Computed values

rhombohedral Ni2PtCo in R3m by GGA-PBE -> free-carrier plasma energy in the c direction 5.042 eV, orientation-averaged ρλ product 5.903 10⁻¹⁶ Ω m², basal-plane ρλ 4.995 10⁻¹⁶ Ω m², ρ × λ parallel to the c axis 9.271 10⁻¹⁶ Ω m²
hexagonal WS2 in P6_3/mmc, +1.2% biaxial strain parallel to (0001) by PBE+D3(BJ) -> lowest optical-branch frequency at the BZ center (negative for an imaginary mode) 29.49 1/cm, average ε_∞ 11.74, directionally averaged long-wavelength refractive index 3.427 [measured: unstrained WS2 (3R, R3m): electronic permittivity 19 (in the basal plane, 298 K, derived from reflectance at 0.83 um); unstrained WS2 (layered, uniaxial, P63/mmc): refractive index 2.44 (at 1550 nm, along c, spectroscopic ellipsometry)]
theta-Ga2Cu, +4.5% (001) biaxial strain, out-of-plane dimension fixed by GGA-PBEsol -> lowest optical-branch frequency at the BZ center (negative for an imaginary mode) 83.14 1/cm
orthorhombic TiHfSr2O6 in Pmm2, +3% biaxial strain parallel to (100) by GGA-PBEsol -> elastic strain energy 18.74 meV per atom, mean in-plane stress σ_∥ (positive = tensile) 7.233 GPa
monoclinic InScLa2O6 in P2_1/c by r2SCANh -> theoretical minimum direct energy gap 5.850 eV
tetragonal MnHgTe2 in P-4m2, +1.5% biaxial strain parallel to (001) by GGA-PBE -> unit cell dimension a 4.638 angstrom, lattice constant c 6.283 angstrom, density 6.274 g/cm³, average nearest-neighbour interatomic distance 2.763 angstrom, d_min(Te–first shell) 2.722 angstrom, maximum first-shell bond length around tellurium 2.885 angstrom
rhombohedral Hf2Si3C5 in R3m, +3% biaxial strain parallel to (0001) by SCAN -> effective mass of electrons 0.72 mₑ
cubic WBa3S6 in Fm-3m, at 1.5 gigapascals by GGA-PBE -> volume 29.0 Å^3/atom
CaCo2O4 in Pnma, +0.5% uniaxial strain along [100] by PET-OMat-S (machine-learned potential) -> volume 9.6 Å^3/atom
BaPbZr2O6 in Pmm2 by SCAN -> theoretical minimum direct energy gap 4.034 eV
tetragonal Al3NP2 in I-4m2 by GGA-PBEsol -> effective mass of electrons 0.22 mₑ
orthorhombic MoNb7N8 in Pmm2, +0.8% biaxial strain parallel to (010) by MACE-MPA-0 (machine-learned potential) -> volume 11.0 Å^3/atom
tetragonal RbBr2Cl in P4/mmm by PET-MAD-S 1.6 (machine-learned potential) -> volume 43.2 Å^3/atom
tetragonal Zn3SiO5 in P4/nmm, -0.5% biaxial strain parallel to (001) by rigid-ion Morse (force field) -> elastic strain energy 0.341 meV per atom, mean in-plane stress σ_∥ (positive = tensile) -1.060 GPa
tetragonal AlGa3N2As2 in P-4m2 by SevenNet-l3i5 (machine-learned potential) (remark: doubtful: it relaxed to a cell whose proportions differ from the given one's by over 8%) -> bulk elastic modulus 89 GPa
HfZr2GeO8 in Pm by GGA-PBEsol -> heat of formation -2.89 eV per atom
Hf2N2O in C2/c by MACE-MPA-0 (machine-learned potential) -> volume 12.6 Å^3/atom
TaMo3S8 in P-6m2, +3% biaxial strain in the (0001) plane by PBE+D3(BJ) -> out-of-plane strain ε_⊥ for the (0001) orientation -0.821 %
cubic LaK3I6 in Fm-3m by GGA-PBEsol -> volume 51.7 Å^3/atom
orthorhombic AlGa2P3 in Cmc2_1, ordering with Cmc21 symmetry, 44% of pairs unlike by GGA-PBEsol -> theoretical energy gap 1.49 eV
wurtzite CdS in P63mc, at 2 GPa by PET-MAD-S 1.6 (machine-learned potential) -> volume 24.6 Å^3/atom [measured: CdS (P63mc) at ambient pressure: volume 25.12 Å³/atom (diffraction)]
orthorhombic HgZnSSe in Pmm2 by revPBE -> volume 25.8 Å^3/atom
monoclinic H2MnO2 in C2/m, -1% [100] uniaxial strain by rev-vdW-DF2 -> magnetic moment per atom 0.00 μB per atom
orthorhombic GaIn3Te2Se2 in F222 by GGA-PBEsol -> heat of formation -0.28 eV per atom
tetragonal VAgYO4 in P4/nmm by PBE+U -> volume 14.4 Å^3/atom
BaPd2Sb2 in P4/mmm, +2% biaxial strain in the (001) plane, other dimensions held by r²SCAN -> lowest optical-branch frequency at the BZ center (negative for an imaginary mode) 41.99 1/cm
monoclinic Nb2O5 in P2/m by PBE0@PBE -> theoretical energy gap 4.25 eV [measured: band gap 3.1 eV (monoclinic, powder, diffuse reflectance spectroscopy)]
orthorhombic Ga2In2PSb3 in Amm2, +2.4% biaxial strain parallel to (001) by GGA-PBE -> volume 31.7 Å^3/atom
orthorhombic Sn2HfSiO8 in Cmmm, -1.5% biaxial strain parallel to (001) by GGA-PBEsol -> effective mass of electrons 0.30 mₑ
tetragonal CrTiBa2O6 in P4/mmm by SevenNet-l3i5 (machine-learned potential) -> bulk elastic modulus 152 GPa
cubic K2TeBrF6 in Fm-3m, at 2 gigapascals by r²SCAN -> unit cell dimension a 9.508 angstrom, density 3.089 g/cm³, average nearest-neighbour interatomic distance 2.351 angstrom, d_min(K–first shell) 3.383 angstrom, maximum first-shell bond length around potassium 3.383 angstrom, change in cell volume -8.986 %
Mg2GeZnO4 in Amm2 by GGA-PBE -> density 3.734 g/cm³, average nearest-neighbour interatomic distance 2.008 angstrom, unit cell dimension a 3.346 angstrom, lattice parameter b 8.044 angstrom, lattice constant c 8.282 angstrom, average distance from the Ge site to its 4 nearest neighbors 2.184 angstrom